Calculations on Fe2AlB2 (space group Cmmm) (+1% biaxial strain in the (100) plane) with PBE yield a magnetization M of 0.54 μB/atom. In the lab, unstrained Fe2AlB2 (Cmmm) shows a saturation moment per atom of 0.48 μB (2 K, saturation magnetisation).
Calculations on SrCaTi2O6 (space group I-42m) (-4.5% biaxial strain in the (001) plane) with rigid-ion Morse (force field) yield a mean atomic volume of 11.2 Å3/atom.
Calculations on trigonal HfZr2N3 (space group P-3m1) (ε_[11-20] = +1%, uniaxial) with r²SCAN yield an avg. transverse strain ε_T of -0.202 %.
With PBEsol, we obtain for B2 cobalt aluminide (under 10 GPa) (remark: doubtful) a mean Fermi speed of 3.106 10⁵ m/s.
With PBE, we obtain for tetragonal MnFeCo6 (space group P4/mmm) a mean atomic volume of 11.1 Å3/atom.
Calculations on orthorhombic SnCaHf2O6 (space group Amm2) with r²SCAN yield a hole effective mass (harmonic mean over directions) of 1.612 m_0.
Calculations on GaScB2N4 (space group P3m1) with rev-vdW-DF2 yield a formation enthalpy of -0.33 eV atom⁻¹.
Calculations on zinc-blende manganese arsenide with optB88-vdW yield a density of states within about 0.2 eV of the Fermi energy of 0.865 states/eV per atom, a mean Fermi speed of 4.506 10⁵ m/s, a spin polarization near the Fermi level of -7.78 %, a largest local magnetic moment (spin contribution) of 3.428 μB and an E − E(Pnma) of 450.2 meV/atom. Measurements on MnAs (NiAs type, P63/mmc) find an ordered moment of 3.5 μB (powder, for Mn, 130 K, magnetic form factor extrapolated to zero scattering vector, neutron diffraction).
Calculations on trigonal HfTa2NbN4 (space group P3m1) (P3m1 configuration, 10% heteroatomic pairs) with PBE yield a mean atomic volume of 10.9 Å3/atom.
With PBE, we obtain for orthorhombic ordered In0.5Ga0.5Te (space group I222) ((001) plane strained biaxially by -4.5%) a softest optical mode frequency at q = 0 (negative if unstable) of -34.27 cm⁻¹.
Calculations on C15 YIr2 ((001) plane strained biaxially by -1.5%) with vdW-DF yield a density of states within about 0.2 eV of the Fermi energy of 0.559 states/eV per atom.
With EAM (force field), we obtain for hexagonal ordered W0.5Mo0.5Co3 (space group P-6m2) (ε_[0001] = +1%, uniaxial) an E(ε) − E(0) of 1.005 meV/atom and a longitudinal stress in uniaxial tension (+) or compression (−) of 2.631 GPa.